First-principles data

Calculations on Ag2FeSiS4 (Pc) with PBE0 yield a calculated maximum bandgap in the neighbourhood of the Fermi energy of 3.316 eV, a calculated energy gap between occupied and unoccupied states of 3.316 eV and a maximum local spin moment of 3.542 μ_B.
With DFT-LDA, we obtain for Bi incorporated on the Te sublattice (Bi(Te)) (next to 4 Cd) in PbCd3Se2Te2 (Cm) (1-in-8 replacement) a calculated maximum bandgap in the neighbourhood of the Fermi energy of 0.559 eV and a calculated energy gap between occupied and unoccupied states of 0.000 eV.
Calculations on Br incorporated on the O sublattice (Br(O)) (4-fold site) in perovskite strontium stannate (Pnma) (1-in-24 replacement) with r²SCAN yield a calculated maximum bandgap in the neighbourhood of the Fermi energy of 2.085 eV and a calculated energy gap between occupied and unoccupied states of 0.000 eV. Measurements on undoped SrSnO3 (Pnma) find a band gap of 4.1 eV.
With r²SCAN+D3(BJ)-ATM, we obtain for Ag substituting for Lu in M-type LuTaO4 (C2/c) (12.5% Ag) a calculated maximum bandgap in the neighbourhood of the Fermi energy of 3.757 eV and a calculated energy gap between occupied and unoccupied states of 0.454 eV.
With HSE, we obtain for As incorporated on the Zn sublattice (As(Zn)) (6-fold site) in ordered inverse spinel zinc orthotitanate (1-in-8 replacement) (remark: doubtful: the cell isn't fully relaxed) a calculated maximum bandgap in the neighbourhood of the Fermi energy of 1.620 eV, a calculated energy gap between occupied and unoccupied states of 1.620 eV, a net spin magnetic moment per cell of 1 μ_B and a maximum local spin moment of 0.692 μ_B. In experiments on undoped Zn2TiO4 (cubic inverse spinel, Fd-3m), the optical gap is 3.44 eV (direct Tauc plot, phase assigned within multiphase powder, diffuse reflectance Tauc plot).
Calculations on a neutral missing Se atom (V(Se)) (site 2 of 5) in ordered CdSe0.875Te0.125 (Pm) (32-atom host supercell) with r²SCAN yield a calculated maximum bandgap in the neighbourhood of the Fermi energy of 1.604 eV and a calculated energy gap between occupied and unoccupied states of 1.604 eV.
With GW (G0W0@r²SCAN), we obtain for a neutral S-on-Se antisite (S(Se)) (site 1 of 6) in In3Ga5Se6S2 (P3m1) (48-atom host supercell) a calculated maximum bandgap in the neighbourhood of the Fermi energy of 1.633 eV and a calculated energy gap between occupied and unoccupied states of 1.633 eV.
With HSEsol, we obtain for a neutral missing B atom (V(B)) in a sheet of BSe (boron monoselenide) (36-atom host supercell) a calculated maximum bandgap in the neighbourhood of the Fermi energy of 2.280 eV and a calculated energy gap between occupied and unoccupied states of 0.000 eV.
With GGA-PBEsol, we obtain for Al incorporated on the Ga sublattice (Al(Ga)) in Ga2S2Te (I4_1md) (1-in-12 replacement) a calculated maximum bandgap in the neighbourhood of the Fermi energy of 1.985 eV and a calculated energy gap between occupied and unoccupied states of 1.985 eV.
With r²SCAN, we obtain for a neutral Se-on-Te antisite (Se(Te)) (next to 3 Cd and 1 Mg) in MgCd4Se2Te3 (Cm) (30-atom host supercell) a calculated maximum bandgap in the neighbourhood of the Fermi energy of 1.223 eV and a calculated energy gap between occupied and unoccupied states of 1.223 eV.
With HISS, we obtain for a neutral missing As atom (V(As)) (next to 2 Ga and 2 In) in In2GaAl2As5 (I-4m2) (50-atom host supercell) a calculated maximum bandgap in the neighbourhood of the Fermi energy of 1.167 eV, a calculated energy gap between occupied and unoccupied states of 0.000 eV, a net spin magnetic moment per cell of 1 μ_B and a maximum local spin moment of 0.110 μ_B.
Calculations on In incorporated on the Cd sublattice (In(Cd)) (site 3 of 3) in Cd3HgZn4S8 (Pm) (1-in-6 replacement) with HSE (remark: doubtful: the run may have ended in a false, metastable or unconverged electronic or spin state) yield a calculated maximum bandgap in the neighbourhood of the Fermi energy of 1.885 eV.
Calculations on alpha-boron with rSCAN yield a calculated maximum bandgap in the neighbourhood of the Fermi energy of 1.579 eV and a calculated energy gap between occupied and unoccupied states of 1.579 eV. Experiment gives B (phase not stated) a band gap of 1.55 eV (298 K).
Calculations on I substituting for Br in RbBrCl2 (R-3m) (1 in 12) with HSE yield a calculated maximum bandgap in the neighbourhood of the Fermi energy of 3.413 eV and a calculated energy gap between occupied and unoccupied states of 3.413 eV.
With HSE, we obtain for Ba substituting for Cs in Cs2ThCl6 (Fm-3m) (1 in 8) a calculated maximum bandgap in the neighbourhood of the Fermi energy of 6.207 eV, a calculated energy gap between occupied and unoccupied states of 0.000 eV, a net spin magnetic moment per cell of 1 μ_B and a maximum local spin moment of 0.111 μ_B.
Calculations on Mo incorporated on the Si sublattice (Mo(Si)) in Cu2HgSiS4 (Pmn2_1) (1-in-4 replacement) with HSE yield a calculated maximum bandgap in the neighbourhood of the Fermi energy of 1.271 eV, a calculated energy gap between occupied and unoccupied states of 1.271 eV, a net spin magnetic moment per cell of 2 μ_B and a maximum local spin moment of 1.537 μ_B.
With HSE, we obtain for Ga2Al3AsSb4 (P1) a calculated maximum bandgap in the neighbourhood of the Fermi energy of 1.120 eV and a calculated energy gap between occupied and unoccupied states of 1.120 eV.
With HSE, we obtain for Cd substituting for Ca in Ca2MoO5 (C2) (1 in 8) a calculated maximum bandgap in the neighbourhood of the Fermi energy of 4.304 eV and a calculated energy gap between occupied and unoccupied states of 4.304 eV.
Calculations on BaCoSO (P2_1/m) with HSE yield a calculated maximum bandgap in the neighbourhood of the Fermi energy of 3.176 eV, a calculated energy gap between occupied and unoccupied states of 3.176 eV and a maximum local spin moment of 2.471 μ_B. In experiments on BaCoSO (Cmcm), the band gap is 1.3 eV (single crystal, 295 K, optical conductivity from reflectance) and the ordered moment is 2.75 μB (for Co, at 3.5 K, by neutron diffraction, on a powder).
Calculations on CaY2Se4 (P2/m) with r²SCAN+rVV10 yield a calculated maximum bandgap in the neighbourhood of the Fermi energy of 1.513 eV and a calculated energy gap between occupied and unoccupied states of 1.513 eV.
Calculations on Te substituting for Br (next to 2 Na and 4 Tl) in NaTl3Br4 (Cmmm) (6.25% Te) with HSE yield a calculated maximum bandgap in the neighbourhood of the Fermi energy of 2.016 eV and a calculated energy gap between occupied and unoccupied states of 0.000 eV.
Calculations on KCuTe (P-6m2) with r²SCAN yield a calculated maximum bandgap in the neighbourhood of the Fermi energy of 0.943 eV and a calculated energy gap between occupied and unoccupied states of 0.943 eV.
Calculations on Li substituting for Ag in AgNCO (Cmcm) (1 in 8) with M05-2X yield a calculated maximum bandgap in the neighbourhood of the Fermi energy of 6.777 eV and a calculated energy gap between occupied and unoccupied states of 6.777 eV. As measured, undoped AgNCO (Cmcm) has an optical gap of 4.0 eV (optical).
With PBE0, we obtain for Cd incorporated on the Te sublattice (Cd(Te)) (6-fold site) in Te4O9 (R-3) (1-in-8 replacement) (remark: doubtful: a missing or small moment may come from starting with too little spin, or none) a calculated maximum bandgap in the neighbourhood of the Fermi energy of 2.667 eV and a calculated energy gap between occupied and unoccupied states of 0.000 eV.
With r²SCAN, we obtain for Ba2FeTaO6 (barium iron tantalate) (Fm-3m) (remark: not the ground state) a calculated maximum bandgap in the neighbourhood of the Fermi energy of 1.190 eV and a calculated energy gap between occupied and unoccupied states of 1.190 eV.
Calculations on Ni incorporated on the Ta sublattice (Ni(Ta)) in Ba3SrTa2O9 (P-3m1) (1-in-4 replacement) with r²SCAN yield a calculated maximum bandgap in the neighbourhood of the Fermi energy of 1.975 eV and a calculated energy gap between occupied and unoccupied states of 0.000 eV.
Calculations on Sn incorporated on the Sc sublattice (Sn(Sc)) (site 3 of 3) in monoclinic scandium oxide (1-in-12 replacement) with r²SCAN yield a calculated maximum bandgap in the neighbourhood of the Fermi energy of 3.896 eV and a calculated energy gap between occupied and unoccupied states of 0.000 eV. Experimentally, undoped Sc2O3 (cubic, Ia-3) has a band gap of 6.0 eV.
Calculations on a neutral Se-on-Ga antisite (site 3 of 4) in In4Ga4SeTe7 (Pm) (32-atom cell) with HSE06+D3(BJ) yield a calculated maximum bandgap in the neighbourhood of the Fermi energy of 0.304 eV and a calculated energy gap between occupied and unoccupied states of 0.000 eV.
With r²SCAN0, we obtain for Ca2PtO4 (Pbam) a calculated maximum bandgap in the neighbourhood of the Fermi energy of 3.854 eV and a calculated energy gap between occupied and unoccupied states of 3.854 eV.
Calculations on Se incorporated on the S sublattice (Se(S)) (site 4 of 4) in ordered In0.75Ga0.25S (Pm) (1-in-16 replacement) with vdW-DF-cx yield a calculated maximum bandgap in the neighbourhood of the Fermi energy of 1.742 eV and a calculated energy gap between occupied and unoccupied states of 1.742 eV.
Calculations on GaAs (gallium arsenide) with r²SCAN yield a calculated maximum bandgap in the neighbourhood of the Fermi energy of 0.939 eV and a calculated energy gap between occupied and unoccupied states of 0.939 eV. Experiment gives GaAs (F-43m) a band gap of 1.42 eV (300 K, bulk).
With DFT-LDA, we obtain for Ba4Mg2AsO5 (P1) (dopant pair: middle) a calculated maximum bandgap in the neighbourhood of the Fermi energy of 1.041 eV and a calculated energy gap between occupied and unoccupied states of 1.041 eV.